## NaV2O5 (Pmmn, No. 59)
PBE0 results
calculated minimum vertical gap between the valence and conduction bands: 2.29 eV
measured: optical gap 0.9 eV (single crystal, 300 K, ellipsometry)

## KSi2P3 (C2/c, No. 15), structure relaxed at the r²SCAN level
HISS results
calculated minimum vertical gap between the valence and conduction bands: 2.08 eV

## IrSe2 (Pnma, No. 62), structure relaxed at the r²SCAN level
CAM-B3LYP results
calculated minimum vertical gap between the valence and conduction bands: 3.43 eV

## orthorhombic LaScO3 (Pnma, No. 62)
rVV10 results
calculated minimum vertical gap between the valence and conduction bands: 3.87 eV
measured: band gap 6.0 eV (onset of optical conductivity)

## spinel ZnGa2O4, structure relaxed at the r²SCAN level
an optimally tuned hybrid with spin-orbit coupling results
calculated minimum vertical gap between the valence and conduction bands: 5.40 eV

## Pd(IO3)2 (Pbca, No. 61)
B3LYP results
calculated minimum vertical gap between the valence and conduction bands: 3.48 eV

## MnPS3 (C2/m)
r2SCAN0 results
calculated minimum vertical gap between the valence and conduction bands: 4.29 eV
measured: optical gap 2.94 eV (with localised transitions between d levels at lower energies, at 5 K)

## Ba3NiTa2O9 (P-3m1)
HSEsol results
calculated minimum vertical gap between the valence and conduction bands: 5.03 eV

## orthorhombic SmCrO3
PBE0 results
remark: 4f levels left out
calculated minimum vertical gap between the valence and conduction bands: 5.28 eV

## zircon-type YAsO4 (I4_1/amd, No. 141), structure relaxed at the r²SCAN level
an optimally tuned hybrid with spin-orbit coupling results
calculated minimum vertical gap between the valence and conduction bands: 7.41 eV

## Cs2CrO4 (Pnma, No. 62)
rev-vdW-DF2 results
calculated minimum vertical gap between the valence and conduction bands: 3.11 eV

## CdP4 (P2_1/c, No. 14)
HSEsol results
calculated minimum vertical gap between the valence and conduction bands: 1.00 eV
measured: band gap 1.15 eV (monoclinic, polycrystal, thermal gap from electrical measurements, resistivity and Hall constant)